Computed values

crystal; symmetry; system; functional; remark; average volume per atom [A^3/atom]; measured
PbSn4SeTe4; I4mm, No. 107; +1% biaxial strain in the (100) plane; PBEsol; -; 31.1; -
BaSrPtCl; P21/m, No. 11; -; HSE06; -; 31.4; -
Cu2TlBSe4; I-4, No. 82; -; SevenNet-l3i5+D3(BJ) (machine-learned potential); -; 20.9; -
BaPtCu4; P-6m2; -; SCAN; -; 16.8; -
LuScZnIn; I4/mmm, No. 139; -3% biaxial strain in the (110) plane; PET-MAD-S 1.6 (machine-learned potential); -; 21.1; -
zinc tin arsenide; P-4m2, No. 115; -; PET-OMat-S (machine-learned potential); -; 26.3; ZnSnAs2 (I-42d): volume 25.04 Å³/atom (diffraction)
CdZn3S4; R3m; at 1.5 GPa; HSE06; -; 20.8; -
CsCl-type iron monosilicide; -; -2% biaxial strain in the (110) plane; CHGNet 0.3.0 (machine-learned potential); -; 10.4; -
InGa2BP4; R3m, No. 160; -; LDA; -; 18.8; -
Ge3C; P3m1; -2.4% biaxial strain in the (10-10) plane; PBEsol; -; 16.5; -
Ti3NbAl2Ru6; C2/m, No. 12; -; PBEsol; -; 14.0; -
Ti4Fe; I4/m, No. 87; -; EAM (force field); -; 16.2; -
MnNiO2; Cmmm; at 4 GPa; SevenNet-0 (machine-learned potential); -; 10.2; -
Yb2Ag3RuSi4; C222, No. 21; -; PBEsol; -; 17.3; -
Ba2FeAuN; P4/mmm, No. 123; -; HSE06; -; 25.4; -
pyrite-type silica; Pa-3, No. 205; at 6 GPa; PET-OMAD-S (machine-learned potential); -; 7.2; SiO2 (P3221) at ambient pressure: volume 12.54 Å³/atom (diffraction)
Ag2Al; Cmcm; -; r2SCAN; -; 16.4; -
LaCuAl3; I4mm, No. 107; -; PET-OMat-S (machine-learned potential); -; 19.8; -
AlSH; P1, No. 1; -; LDA; -; 17.6; -
MoW3; Immm; -1% biaxial strain in the (010) plane; r2SCAN+SOC; -; 15.7; -
YSI; Pmmn; -; r2SCAN+D3(BJ); -; 34.2; -
orthorhombic silicon disulfide; Ibam, No. 72; -1.5% uniaxial strain along [100]; PBEsol+D3(BJ); doubtful: it relaxed to a cell whose proportions differ from the given one's by over 8%; 22.0; unstrained SiS2 (Ibam): volume 24.65 Å³/atom (diffraction)
Mg2ZnO3; I4/mmm, No. 139; at 4 GPa; rigid-ion Morse (force field); -; 9.2; -
Ir4Ga3Si; P4/mmm, No. 123; -; HSE06; -; 13.7; -